Computed values

Task: estimate the r2SCAN meta-GGA result for ErFe6Al6 [Immm].
Answer: energy of formation -0.3 eV per atom

Q: What does r2SCAN meta-GGA give for the LuZn3GaO6(11-23) surface [R3m]?
A: The surface energy is 1.4 J/m².

Task: estimate the r2SCAN+rVV10 result for μ-Nb6Co7 [R-3m].
Answer: shear modulus 83 GPa and Young's modulus 221 GPa

Q: What does r2SCAN+rVV10 give for ZnAl2Se2S2 [C2]?
A: The lattice thermal conductivity in its best direction at 300 K by the Boltzmann equation in r2SCAN is 12.03 W/(m K).

Q: What does r2SCAN meta-GGA give for ScGa3N4 [Cm]?
A: The static permittivity is 11.

Task: estimate the HSE06 hybrid DFT result for Mg3SeS2 [P-3m1] (temperature: 300, grain: 20).
Answer: lattice thermal conductivity in its best direction at 300 K by the Boltzmann equation in HSE06 5.36 W/(m K), mean lattice thermal conductivity with one isotope of each element at 300 K by the Boltzmann equation in HSE06 5.27 W/(m K), share of the heat-carrying phonons' scattering that is by four-phonon collisions at 300 K by the Boltzmann equation in HSE06 11.9 %, free path beyond which half of the heat is carried at 300 K by the Boltzmann equation in HSE06 12.3 nm, lattice thermal conductivity along a at 300 K by the Boltzmann equation in HSE06 5.36 W/(m K) and lattice thermal conductivity along b at 300 K by the Boltzmann equation in HSE06 5.36 W/(m K)

Task: estimate the HSE06 hybrid DFT result for Zn3In2O6 [P1].
Answer: net moment 0.0 μB per atom

Q: What does r2SCAN+D4 give for RhSbTe [P2_13]?
A: The volume is 22 Å³ per atom.

Task: estimate the r2SCAN meta-GGA result for the (20-1) surface of Sc2Co3Si5 [C2/c].
Answer: work function 4.3 eV

Task: estimate the Boltzmann equation in r2SCAN+rVV10 result for Bi2O2S [Pnnm].
Answer: share of the lattice thermal conductivity that is tunnelling between modes at 300 K by the Boltzmann equation in r2SCAN 16.60 %, ratio of the best direction's lattice thermal conductivity to the worst's at 300 K by the Boltzmann equation in r2SCAN 1.90, lattice thermal conductivity in its worst direction at 300 K by the Boltzmann equation in r2SCAN 1.20 W/(m K), mean width of the phonons, as a share of their frequency, at 300 K by the Boltzmann equation in r2SCAN 6.44 % and mean lattice thermal conductivity at 300 K by the Boltzmann equation in r2SCAN 1.89 W/(m K)

Q: What does r2SCAN meta-GGA give for breithauptite (nickel antimonide)?
A: The share of the positive part of the expansion at 300 K that modes with a negative Grüneisen parameter cancel, by r2SCAN is 0.00 %, the mean linear thermal expansion at 300 K in the full quasi-harmonic approximation by r2SCAN is 14.2 10⁻⁶/K and the thermal stress on silicon for each kelvin (from the expansion by r2SCAN) is 2.28 MPa/K.

Task: estimate the r2SCAN+rVV10 result for the Ba6Sb3O(111) surface [Cmc2_1].
Answer: surface energy 0.4 J/m²

Q: What does HSE06 with independent particles, at long wavelengths give for copper magnesium tin selenide (Cu2MgSnSe4) [I-4]?
A: The long-wave birefringence by independent particles on HSE06's bands is 0.016 and the long-wave refractive index by independent particles on HSE06's bands is 2.65.

Task: estimate the r2SCAN+U result for ZrWO4 [I4_1/amd] (remark: without scattering by spins).
Answer: lattice thermal conductivity along a at 300 K by the Boltzmann equation in r2SCAN+U 14.36 W/(m K), lattice thermal conductivity along b at 300 K by the Boltzmann equation in r2SCAN+U 14.36 W/(m K), lattice thermal conductivity along c at 300 K by the Boltzmann equation in r2SCAN+U 14.68 W/(m K), lattice thermal conductivity in its best direction at 300 K by the Boltzmann equation in r2SCAN+U 14.68 W/(m K) and mean lattice thermal conductivity with one isotope of each element at 300 K by the Boltzmann equation in r2SCAN+U 14.53 W/(m K)

Q: What does r2SCANh give for NaCl-type strontium oxide?
A: The volume is 17 Å³ per atom.
Experimentally, it has a volume of 17.18 Å³/atom (diffraction).

Q: What does HSE06 hybrid DFT give for thallium pyrovanadate (Tl4V2O7) [P-3m1]?
A: The volume is 19 Å³ per atom.
Experiment gives it a volume of 18.17 Å³/atom (293 K, diffraction).